{"compound": "sodium bismuth titanate", "space_group": "P4mm, No. 99", "method": "HSE06", "calculated band gap [eV]": 3.83, "observed": "Bi0.5Na0.5TiO3 (rhombohedral perovskite, R3c): band gap 3.07 eV (powder, UV-vis absorption)"}
{"compound": "lead hexachloroplatinate", "space_group": "R-3m, No. 166", "method": "r2SCAN+rVV10", "volume [Å³/atom]": 26.6}
{"compound": "Sc₂CI₂", "space_group": "P-3m1, No. 164", "method": "r2SCAN+rVV10", "hole mass in the heaviest direction [mₑ]": 2.94, "holes' distance to the next band at their edge [eV]": 0.00, "electrons' least distance to the next band, among the states near their edge [eV]": 2.36, "holes' least distance to the next band, among the states near their edge [eV]": 0.00, "mean hole mass within the layers [mₑ]": 0.35}
{"compound": "Li₄BH₄Cl₃", "space_group": "Cc, No. 9", "method": "r2SCAN", "energy of formation [eV/atom]": -1.21}
{"compound": "K3SrAg", "space_group": "Cmcm", "method": "r2SCAN+rVV10", "density [g/cm³]": 1.87, "energy above competing phases [meV/atom]": 42, "cohesive energy [eV/atom]": 1.64, "states at Fermi level [per eV per atom]": 0.63}
{"compound": "Au₂Ti₄C₂N", "space_group": "P-3m1, No. 164", "method": "r2SCAN", "calculated band gap [eV]": 0.00}
{"compound": "ScBH", "space_group": "R-3m, No. 166", "method": "r2SCAN+rVV10", "net moment [μB/atom]": 0.00}
{"compound": "InTi₂C", "space_group": "P6₃/mmc, No. 194", "method": "linear response in r2SCAN", "electron-phonon coupling λ in r2SCAN": 0.13}